Computed values

According to r2SCAN meta-GGA, a neutral vacant tellurium site (site 2 of 4) in ZnIn5Te8 in C2 (28-atom cell, chemical potentials of the pure elements) has a formation enthalpy of 0.46 eV.
According to HSE06 hybrid DFT, BaZn2 in Imma has a near-Fermi-level density of states (DOS, window half-width ≈ 0.2 eV) of 0.493 states/eV per atom.
According to DFT (PBEsol), SrMg6Al2 in P4/mmm has a near-Fermi-level density of states (DOS, window half-width ≈ 0.4 eV) of 0.418 states/eV per atom, a GH of 21.43 GPa, an E_Hill of 54.49 GPa, an elastic stiffness coefficient c11 of 65.43 GPa, an elastic stiffness coefficient c12 of 19.72 GPa and an elastic stiffness coefficient c13 of 34.40 GPa.
At the HSEsol+SOC level, the (11-20) surface plane of BaRhCu2 in R3m (4.3 Å thick layer) shows a calculated E_gap of 0.00 eV.
According to HSE06 hybrid DFT, a chlorine dopant on an oxygen site (4-fold site) in RbScSe2O6 in P63mc (1 out of 24) (remark: doubtful) has a largest atomic spin magnetic moment of 0.182 Bohr magnetons.
According to HSE06 hybrid DFT, the (110) surface plane of Ba8AuIn2 in C2/m (11.2 Å thick layer) has a WF of 2.39 eV.
At the r2SCAN+rVV10 level, the (010) surface plane of Ti3Ru in Immm (4.4 Å thick layer) shows a WF of 4.31 eV.
According to DFT (PBEsol), a neutral vacant zirconium site (site 1 of 2) in MgZr3Pd12 in P4/mmm (32-atom cell, chemical potentials of the pure elements) has a formation enthalpy of 5.09 eV.
According to PBE0, neutral magnesium on the zinc site (site 4 of 4) in MgZn2O3 in Amm2 (supercell of 24 atoms) has a calculated widest gap in the density of states around EF of 3.902 eV and a calculated ε(lowest unoccupied) − ε(highest occupied) of 3.902 eV. As measured, MgZn2O3 (alloy, P63mc) has a band gap of 3.99 eV (film, optical transmission).
At the r2SCAN+D3(BJ) level, a sheet of Sn2SSe3 in P2/m (1 layer) (remark: doubtful) shows an ionization potential of 6.46 eV.
According to HSEsol, Fr2Se in Fm-3m has a calculated direct band gap of 2.588 eV.
At the DFT-LDA level, the (001) surface of Ba2IrO4 in I4/mmm (13.2 Å film) (remark: doubtful: it includes the strain energy of another functional's geometry) shows a surface energy per unit area of 0.60 J m-2.